Calculated properties

Task: estimate the WC result for RhMn (P4/mmm) (remark: not the ground state).
Answer: calculated E$_{g}$ 0.00 eV

Q: What does DFT-LDA give for Mo$_{4}$SeS$_{7}$ (Cm) (+1.5% biaxial strain in the (001) plane)?
A: The calculated E$_{g}$ is 0.76 eV.

Q: What does RPBE give for TaHfZr$_{2}$Ge$_{4}$ (Pmmm) (+1% biaxial strain in the (010) plane)?
A: The calculated E$_{g}$ is 0.00 eV.

Q: What does HSE06@PBE give for TaZnLaSrO$_{6}$ (F$\bar{4}$3m)?
A: The calculated E$_{g}$ is 5.36 eV.

Task: estimate the GW (G₀W₀@PBE) result for antiperovskite Li$_{3}$OCl (+0.75% biaxial strain in the (111) plane).
Answer: calculated E$_{g}$ 7.15 eV

When unstrained MgSe (zincblende, F-43m) is measured, the band gap is 4.0 eV.
Task: estimate the HSE03 result for wurtzite MgSe (P63mc) (+4.5% biaxial strain in the (11-20) plane, other dimensions held).
Answer: calculated E$_{g}$ 2.98 eV

Task: estimate the HSEsol result for Zn6SeS2Te3 (P31m).
Answer: calculated E$_{g}$ 1.25 eV

Task: estimate the HSE06@PBE result for AlGa$_{2}$In$_{3}$P$_{6}$ (Cm) (+1.5% biaxial strain in the (001) plane).
Answer: calculated E$_{g}$ 1.80 eV

Task: estimate the PBEsol0 result for Tl2SnCl6 (Fm-3m) (-3.6% biaxial strain in the (001) plane).
Answer: calculated E$_{g}$ 4.13 eV

When GeO2 (rutile, P42/mnm) is measured, the band gap is 4.6 eV (single crystal, spectroscopic ellipsometry).
Q: What does GW (G₀W₀@PBE) give for α-cristobalite GeO2 (P41212)?
A: The calculated E$_{g}$ is 5.83 eV.

Task: estimate the r²SCANh result for TiSiO$_{4}$ (P$\bar{4}$2$_{1}$m).
Answer: calculated E$_{g}$ 2.95 eV

Q: What does PBE+rVV10L give for ZrHfO$_{4}$ (P2$_{1}$/m) (+1.2% biaxial strain in the (010) plane)?
A: The calculated E$_{g}$ is 4.25 eV.